fcc lanthanum(III) hydride, under uniaxial strain of -0.5% in the [110] direction; PBE; D_calc: 5.459 g/cm³; average nearest-neighbour interatomic distance: 2.410 Å; shortest La–neighbor distance in the first coordination shell: 2.411 Å; longest center-to-vertex distance in the La coordination polyhedron: 2.412 Å; ⟨ε⊥⟩: 0.211 %; vs experimental value: unstrained LaH3 (cubic, Fm-3m): density 5.36 g/cm³ (298 K)
ordered W0.5Mo0.5Se2, 2D sheet; WC; hole effective mass (harmonic mean over directions): 0.539 m_0
marcasite-type RuSb2 (Pnnm), +1.5% biaxial strain in the (100) plane; PET-OMat-S (machine-learned potential); strain energy per atom: 4.955 meV per atom; direction-averaged in-plane stress σip (positive for tension): 2.458 GPa
Li4TeSeO8 (Amm2), +3% equibiaxial strain in (001); PBEsol; volume per atom: 11.8 Å³ per atom
ordered MoSe1.5Te0.5 (P3m1), -3% equibiaxial strain in (0001); PBE+D3(BJ); calculated lowest direct bandgap: 1.048 eV; vs experimental value: MoSe1.5Te0.5 (alloy, P63/mmc): optical gap 1.42 eV (1 layer, photoluminescence peak)
La2O2Bi2Se3S, 2D sheet; HSE06 (remark: doubtful); IP: 5.40 eV
LiCu3In2 (P-6m2); MACE-MPA-0 (machine-learned potential); bulk elastic modulus: 54 GPa
ordered GaTe0.25Se0.75 (P3m1); PBE+D3(BJ); length of lattice vector a: 3.857 Å; unit-cell parameter c: 16.11 Å; D_calc: 5.145 g/cm³; average nearest-neighbour interatomic distance: 2.492 Å; shortest Ga–neighbor distance in the first coordination shell: 2.444 Å; longest center-to-vertex distance in the Ga coordination polyhedron: 2.621 Å
Co2PtMn (Pmmm); SevenNet-0 (machine-learned potential) (remark: not the ground state; doubtful: it relaxed to a cell whose proportions differ from the given one's by over 8%); bulk elastic modulus: 224 GPa
CdZn2Se3 (P3m1); GLLB-SC; me*: 0.11 m_0
wurtzite indium monoantimonide, shear strain of +2.25% between the [0001] and [11-20] directions; PBEsol; lowest ω_opt(Γ) (< 0 if imaginary): 27.67 cm-1
molybdenum mononitride (I4/mmm); PET-OMat-S (machine-learned potential) (remark: doubtful: it includes the strain energy of another functional's geometry); E_f: -0.26 eV/atom; vs experimental value: MoN (phase not stated): formation enthalpy -70 kJ/mol